Calculated properties

Compound & Symmetry & System & Functional & Result & experiment \\
\hline
DyIrSi$_{3}$ & I4mm, No. 107 & - & r2SCAN & volume 17 Å^3/atom & - \\
InBi & P4/nmm, No. 129 & compare: structure & LDA & V$_{LDA}$ 28.47 Å^3/atom; LDA-calculated formation enthalpy ΔH$_{f}$ at 0 K -0.008 eV/atom & volume 29.88 Å³/atom (diffraction) \\
CsKHfCl$_{6}$ & P-43m, No. 215 & - & HSE06 & computed band gap E$_{g}$ 5.5 eV & - \\
LiAlTe$_{2}$ & Pmc2$_{1}$, No. 26 & - & r2SCAN+D4 & volume 30 Å^3/atom & - \\
NbTe$_{2}$ & Fd-3m, No. 227 & - & r2SCAN+rVV10 & α$_{sol}$ (flat surface) 55 %; color coordinate difference a* − b* 13 & - \\
PoCl$_{4}$ & I4$_{1}$/amd, No. 141 & - & r2SCAN & volume 26 Å^3/atom & - \\
Na$_{2}$TeO$_{4}$ & Pbam, No. 55 & - & PBEsol & ρ$_{calc}$ 4.47 g/cm³ & Na2TeO4 (orthorhombic, Pbcn): density 4.28 g/cm³ (measured density) \\
LiMnIO$_{6}$ & R3, No. 146 & - & r2SCAN+U & average electron effective mass 2.83 m_0 & - \\